Calculated properties

zirconium(IV) chloride (space group #13), T = 300 K; r2SCAN+rVV10; lattice thermal conductivity along the a axis 0.50 W/(m K); lattice contribution to the b-axis thermal conductivity 0.51 W/(m K); LTC along the c-axis 1.0 W/(m K)
thorium titanate (space group #15), T = 600 K; r²SCAN; lattice thermal conductivity along the a axis 2.1 W/(m K); lattice contribution to the b-axis thermal conductivity 2.5 W/(m K); LTC along the c-axis 3.2 W/(m K)
AuPSi (space group #160), T = 300 K; r²SCAN; lattice thermal conductivity κL 24 W/(m K); isotopically pure κph 25 W/(m K); lattice thermal conductivity at a grain size of 100 nm 14 W/(m K); lattice thermal diffusivity αL 14 mm²/s; constant-volume heat capacity 1.73 MJ/(m³ K); specific-heat-weighted anharmonic phonon linewidth in percent of frequency 1.7
Ca3MnO4 (space group C2/m), at 300 K; r2SCAN+U; lattice thermal conductivity along the a axis 5.0 W/(m K); lattice contribution to the b-axis thermal conductivity 6.5 W/(m K); LTC along the c-axis 4.7 W/(m K)
Bi₂Mg₂Sr (space group #164), T = 300 K; r2SCAN+rVV10; lattice thermal conductivity along the a axis 5.7 W/(m K); lattice contribution to the b-axis thermal conductivity 5.7 W/(m K); LTC along the c-axis 5.6 W/(m K)
As₄BeMgSi₂ (space group #82), T = 600 K; r²SCAN; lattice thermal conductivity κL 13 W/(m K); isotopically pure κph 13 W/(m K); lattice thermal conductivity at a grain size of 100 nm 6.8 W/(m K); lattice thermal diffusivity αL 6.9 mm²/s; constant-volume heat capacity 1.88 MJ/(m³ K); specific-heat-weighted anharmonic phonon linewidth in percent of frequency 1.2
α-calcium chromite, T = 600 K; r2SCAN+U; lattice thermal conductivity κL 8.7 W/(m K); isotopically pure κph 8.8 W/(m K); lattice thermal conductivity at a grain size of 100 nm 6.5 W/(m K); lattice thermal diffusivity αL 2.7 mm²/s; constant-volume heat capacity 3.26 MJ/(m³ K); specific-heat-weighted anharmonic phonon linewidth in percent of frequency 1.7
PS₄Sm (space group #142), T = 600 K; r²SCAN; lattice thermal conductivity κL 1.1 W/(m K); isotopically pure κph 1.1 W/(m K); lattice thermal conductivity at a grain size of 100 nm 0.82 W/(m K); lattice thermal diffusivity αL 0.63 mm²/s; constant-volume heat capacity 1.68 MJ/(m³ K); specific-heat-weighted anharmonic phonon linewidth in percent of frequency 5.7
YScIrO6 (space group P-31c), at 300 K; r²SCAN; lattice thermal conductivity κL 6.9 W/(m K); isotopically pure κph 6.9 W/(m K); lattice thermal conductivity at a grain size of 100 nm 4.4 W/(m K); lattice thermal diffusivity αL 2.8 mm²/s; constant-volume heat capacity 2.49 MJ/(m³ K); specific-heat-weighted anharmonic phonon linewidth in percent of frequency 1.5
terbium scandate (space group #62), T = 300 K; r²SCAN; lattice thermal conductivity κL 3.7 W/(m K); isotopically pure κph 3.7 W/(m K); lattice thermal conductivity at a grain size of 100 nm 2.5 W/(m K); lattice thermal diffusivity αL 1.4 mm²/s; constant-volume heat capacity 2.66 MJ/(m³ K); specific-heat-weighted anharmonic phonon linewidth in percent of frequency 3.3 [observed: thermal conductivity = 2.9 W/(m K) (350 K, 3-omega)]
F₂Mg₃O₄Si norbergite, T = 300 K; r²SCAN; lattice thermal conductivity κL 9.3 W/(m K); isotopically pure κph 9.4 W/(m K); lattice thermal conductivity at a grain size of 100 nm 6.4 W/(m K); lattice thermal diffusivity αL 3.3 mm²/s; constant-volume heat capacity 2.81 MJ/(m³ K); specific-heat-weighted anharmonic phonon linewidth in percent of frequency 1.3
Ni2TiO4 (space group Fd-3m), at 600 K; r2SCAN+U; lattice thermal conductivity κL 11 W/(m K); isotopically pure κph 11 W/(m K); lattice thermal conductivity at a grain size of 100 nm 6.7 W/(m K); lattice thermal diffusivity αL 3.0 mm²/s; constant-volume heat capacity 3.69 MJ/(m³ K); specific-heat-weighted anharmonic phonon linewidth in percent of frequency 3.1